AlAcCl6 [C2] by r2SCAN+rVV10 -> heat of formation -2.34 eV atom⁻¹
NaSrFeF6 [P-31c] by r2SCAN+U -> volume 14.9 Å^3/atom; vs observed: NaSrFeF6 (P212121): volume = 14.51 Å³/atom (diffraction)